AM05 gives La₂SrS₂F₄ [I4/mmm, #139] (-0.5% isotropic strain within the (001) plane) a mean atomic volume of 17.6 Å³ per atom.
LDA+U gives PbZnBr2I2 [C2/m] a mean atomic volume of 31.0 Å³ per atom.
OFR2 predicts that Pt₂Mo [Immm, #71] (under uniaxial strain of -1% in the [010] direction) has a mean atomic volume of 14.9 Å³ per atom. Experimentally, unstrained Pt2Mo (Immm) has a volume of 14.77 Å³/atom (diffraction).
PET-OMAD-S (machine-learned potential) predicts that CrB₃ [R3̄m, #166] has a mean atomic volume of 7.7 Å³ per atom.
GGA-PBEsol predicts that AlRhTiMg [F4̄3m, #216] has a mean atomic volume of 14.9 Å³ per atom.
r²SCAN gives AlIn₂BAs₄ [Amm2, #38] (under 3 GPa pressure) a mean atomic volume of 22.1 Å³ per atom.
r²SCAN gives Cu₅Co [P4/mmm, #123] (under uniaxial strain of +1.5% in the [001] direction) a mean atomic volume of 11.4 Å³ per atom.
HSE gives B2 HfCo [Pm3̄m, #221] (remark: not the ground state) a mean atomic volume of 16.5 Å³ per atom. Measurements on it find a volume of 15.84 Å³/atom (diffraction).
HSE gives Zn₄CdSSe₄ [R3m, #160] a mean atomic volume of 23.6 Å³ per atom.
SevenNet-l3i5+D3(BJ) (machine-learned potential) predicts that BiOF [P6₃mc, #186] has a mean atomic volume of 13.8 Å³ per atom. Measurements on BiOF (P4/nmm) find a volume of 14.57 Å³/atom (diffraction).
SCAN+rVV10 predicts that Ga₂ZnGeN₄ [I4̄2m, #121] has a mean atomic volume of 11.3 Å³ per atom.
HISS predicts that A15 PtV₃ (under uniaxial strain of -0.75% in the [110] direction) has a mean atomic volume of 13.4 Å³ per atom. In the lab, unstrained PtV3 (Pm-3n) shows a volume of 13.95 Å³/atom (diffraction).
r²SCAN gives NaKCs₄At₆ [C2/m, #12] a mean atomic volume of 55.4 Å³ per atom.
HSE predicts that Al5P3Sb2 [R3m] (-3% biaxial strain in the (10-10) plane) has a mean atomic volume of 22.8 Å³ per atom.
rev-vdW-DF2 gives CuRhHfSi₂ [I4̄m2, #119] a mean atomic volume of 14.7 Å³ per atom.
TM gives AlLaSe₂ [Pmn2₁, #31] a mean atomic volume of 23.6 Å³ per atom.